Formula	Symmetry	System	Functional	Remark	Magnetic moment per atom [μB/atom]	lab value
CoPtNi2	Pmmm	-	LDA	-	0.8	-
K₂NiF₅	C2/m, no. 12	-	r²SCAN	-	0.0	-
MnSe	P6₃/mmc, no. 194	-	GGA-PBE	not the ground state	2.0	-
ordered CrHf₀.₅Ti₀.₅N₂	P2/m, no. 10	-	WC	-	0.5	-
MnPtNi6	Pmm2	-	LDA	-	0.9	-
MnFeCl₄	-	nanosheet	GGA-PBE	-	1.5	-
Rb₂TlFeF₆	Fm-3m, no. 225	-	r²SCAN	-	0.0	-
MgCuZn₂O₄	P3m1, no. 156	using the MgCdZn₂O₄ cell parameters	GGA-PBEsol	-	0.1	-
Co2PdNi2	R-3m	-	GGA-PBEsol	-	1.0	-
MnFeTi₄O₈	F-43m, no. 216	under biaxial strain of -2% in the (001) plane	GGA-PBE	-	0.4	-
PtFe	I4₁/amd, no. 141	-	GGA-PBE	-	1.6	PtFe (P4/mmm): net moment = 1.7 μB/atom
Sc₂TiBiO₆	R3, no. 146	under biaxial strain of +2.4% in the (11-20) plane, other dimensions fixed	GGA-PBEsol	-	0.1	-
MnFeAl₂Sn₂	P-4m2, no. 115	-	r²SCAN+rVV10	-	0.7	-
RhCoPt2	C2/m	+2% uniaxial strain along [001], other dimensions held	GGA-PBEsol	-	0.8	-
Fe2Pt3Co3	P4mm	-	GGA-PBEsol	-	1.4	-
CdCoTa₂O₇	Ima2, no. 46	-	r²SCAN	-	0.0	-
Co	Fm-3m, no. 225	-	LDA	-	1.6	saturation moment per atom = 1.7 μB (close-packed cubic)
Fe7Co	Pmmm	-	vdW-DF-C09	doubtful	0.3	-
Zn₄Co₆O₁₃	Fmm2, no. 42	-	PBE+U	-	0.0	-
Ba2FeNbO6	Amm2	-	GGA-PBE	-	0.4	-
BaYMn₂O₅	P4/mmm, no. 123	-1.2% axial strain in the [001] direction	GGA-PBEsol	not the ground state	0.8	unstrained BaYMn2O5 (P4/nmm): saturation moment per atom = 0.1056 μB (powder, magnetization)
Mn₄Sn₂CN	P-3m1, no. 164	-	SCAN	-	1.2	-
NiAs-type CrSb	P63/mmc	spins ferromagnetic	SCAN	-	1.5	-
Li2MgMn3O8	R-3m	-	RPBE	-	0.6	Li2MgMn3O8 (P4332): net moment = 0.643 μB/atom (roughly, at 1.8 K, by magnetisation measurements, on a polycrystal)
Nb4CrN5	R-3m	-	LDA	-	0.2	-
GdZnTl	P6₃/mmc, no. 194	under biaxial strain of +1.6% in the (0001) plane	PBE+U	-	2.5	-
Ba₂MnNiO₆	P4/mmm, no. 123	-	revPBE	-	0.4	-
Mn₃SnN	R-3m, no. 166	under biaxial strain of +2.4% in the (0001) plane	PW91	-	0.0	unstrained Mn3SnN (perovskite, Pm-3m): saturation moment per atom = 0.396 μB (ferromagnetic, per Mn atom)
Fe3Ni5	Pmm2	+0.5% biaxial strain in the (001) plane	GGA-PBE	-	1.4	-
FeHg13	C2/m	-	GGA-PBE	-	0.2	-
Ag₃CdNiSe₄	P-43m, no. 215	+0.5% axial strain in the [001] direction	LDA	-	0.1	-
Mn₂WO₆	Cmce, no. 64	-	r²SCAN	-	0.9	-